r²SCAN gives orthorhombic BCe (space group Cmcm) (spin polarization neglected) a volume of 19 Å³/atom. r²SCAN gives Ag7Nb8O24 (space group R3) a volume of 14 Å³/atom. When Ba2MnO3 (Cc) is measured, the volume is 17.88 Å³/atom (diffraction). r2SCAN+U gives monoclinic Ba2MnO3 (space group C2/c) a volume of 18 Å³/atom. r2SCAN+rVV10 predicts that orthorhombic Al2AsSb (space group Pmc2_1) has a volume of 26 Å³/atom. r2SCAN+rVV10 predicts that tetragonal Al2CTe (space group I-42d) has a volume of 19 Å³/atom. r²SCAN predicts that SrBeF4 (space group I41/a) has a volume of 12 Å³/atom. r²SCAN gives tetragonal Co39Ga38Zr3 (space group P4/m) a volume of 12 Å³/atom. r2SCAN+rVV10 predicts that monoclinic O7P2RuZn (space group P2_1/c) has a volume of 11 Å³/atom. r²SCAN gives monoclinic C4CrTi3 (space group C2/m) a volume of 10 Å³/atom. r²SCAN gives Zr2CCl2 (space group P-3m1) a volume of 19 Å³/atom. GGA-PBEsol predicts that orthorhombic Cs4HfIn4P8Si (space group I222) has a volume of 29 Å³/atom. r²SCAN predicts that K4Mo14N21 (space group P-6) has a volume of 12 Å³/atom. r²SCAN predicts that orthorhombic Hf2Lu2Si4W (space group Pnma) has a volume of 18 Å³/atom. HSE gives rhombohedral As5Lu3O12 (space group R3) a volume of 14 Å³/atom. r²SCAN gives orthorhombic PtSnTe (space group Pbca) a volume of 24 Å³/atom. HSEsol gives NaBaZrSbO6 (space group P4/nmm) a volume of 13 Å³/atom. r²SCAN predicts that triclinic Ga3S11TeY15 (space group P1) has a volume of 23 Å³/atom. r²SCAN gives tetragonal GaGe5Sr10 (space group I422) a volume of 33 Å³/atom. r2SCAN+U predicts that VWO5 (space group P-1) has a volume of 13 Å³/atom. r²SCAN gives cubic AlCuLi2 (space group F-43m) a volume of 14 Å³/atom. r²SCAN predicts that tetragonal GaMoW2 (space group P4/nmm) has a volume of 16 Å³/atom. r2SCAN+U gives monoclinic K3MoO5 (space group C2/c) a volume of 18 Å³/atom. r²SCAN predicts that orthorhombic S5Ta9 (space group Aem2) has a volume of 18 Å³/atom. r2SCAN+rVV10 gives Sc4AsS3 (space group I4/mmm) a volume of 18 Å³/atom.